r2SCAN run on copper tin sulfide (Cu2SnS3) (Imm2), (001) biaxial strain, ε_∥ = +2%, ε_⊥ = 0 finished: density of states within about 0.2 eV of the Fermi energy = 0.057 states/eV per atom, strain energy per atom = 7.708 meV atom⁻¹, mean in-plane normal stress in the tension-positive convention = 2.945 GPa
HSE06 run on AlB2P2As (I-4m2) finished: theoretical minimum direct band gap = 1.484 eV
LDA run on BaMgSi (Pnma) finished: volume per atom = 25.9 Å3/atom [experiment: BaMgSi (P4/nmm): volume = 27.88 Å³/atom (diffraction)]
HSE06 run on scheelite-type LaAsO4, pressurized to 1.5 GPa finished: theoretical minimum direct band gap = 6.339 eV
r2SCAN run on SbInO3 (Pna21) finished: ε_s = 24.3
HSE06 run on intermetallic Pt2PdCu3 (P4/mmm) finished: theoretical band gap E_g = 0.00 eV
HSE06 run on zeta′-Au5Sn finished: lowest zone-centre optic mode frequency (negative when imaginary) = 38.71 cm⁻¹
PBEsol run on Mg2Zn2Se3Te (C2) finished: heat of formation = -0.84 eV atom⁻¹
PBEsol run on Mg2ZrCu4Ge (P4/mmm) finished: density of states within about 0.2 eV of the Fermi energy = 0.388 states/eV per atom, G_Hill = 49.52 GPa, polycrystalline Young's modulus (Hill) = 127.3 GPa, elastic stiffness c11 = 165.7 GPa, elastic stiffness c12 = 47.43 GPa, elastic stiffness c13 = 79.73 GPa
PBEsol run on ordered Ba0.5Ca0.5Ge2Se5 (P1) finished: lowest zone-centre optic mode frequency (negative when imaginary) = 29.91 cm⁻¹
PBEsol run on intermetallic WPd6Zn (P4/mmm) finished: bulk modulus B_0 = 212 GPa
PBEsol run on ZnSb2 (I4122), on the lattice of CdSb2 finished: lowest zone-centre optic mode frequency (negative when imaginary) = 44.45 cm⁻¹
HSE06 run on intermetallic CaTiGa (P4/nmm) finished: theoretical band gap E_g = 0.00 eV
PBEsol+DMFT run on FeB-type MnB (Pnma) finished: theoretical band gap E_g = 0.00 eV [experiment: band gap = 0 eV (a metal, no gap)]
rev-vdW-DF2 run on BiPTe (C2/m), pressurized to 1 GPa (remark: doubtful) finished: density of states within about 0.2 eV of the Fermi energy = 0.522 states/eV per atom
PBEsol run on ordered Lu2TiMg0.5Zn0.5N (I4/mmm), lattice parameters set to Sc4Ti2MgZnN2 values (remark: without LO-TO splitting) finished: highest optical phonon frequency at Γ = 615 cm⁻¹
r2SCAN run on PbVAsO6 (P312) (remark: doubtful) finished: lowest zone-centre optic mode frequency (negative when imaginary) = -122.8 cm⁻¹
r2SCAN run on ordered Hg0.8Cd0.2Se0.4Te0.6 (Imm2), +1% equibiaxial strain in (010) finished: strain energy per atom = 1.358 meV atom⁻¹, mean in-plane normal stress in the tension-positive convention = 0.668 GPa
PET-OMat-S (machine-learned potential) run on HfAuAgZn (F-43m) finished: heat of formation = -0.27 eV atom⁻¹
PBEsol run on Ga4GeO4 (I-4) finished: elastic stiffness c13 = 69.88 GPa, elastic stiffness c33 = 127.6 GPa, elastic stiffness c44 = 49.88 GPa, polycrystalline Poisson's ratio ν (Hill average) = 0.311, polycrystalline longitudinal sound velocity = 4.977 km/s, v_t (polycrystal) = 2.605 km/s
PBEsol run on platinum lead bismuth oxide (PtPbBiO6) (P312), +2.4% equibiaxial strain in (0001) finished: theoretical band gap E_g = 0.00 eV
AM05 run on calcium platinum gallium silicide (CaPt2GaSi) (I4mm) finished: volume per atom = 17.5 Å3/atom
PET-OMat-S (machine-learned potential) run on C49 HfSi2 finished: lowest zone-centre optic mode frequency (negative when imaginary) = 103.7 cm⁻¹
r2SCAN run on Pd2InAl (Fm-3m) finished: a-axis length = 6.336 Å, density ρ = 9.260 g/cm^3, mean nearest-neighbour distance = 2.744 Å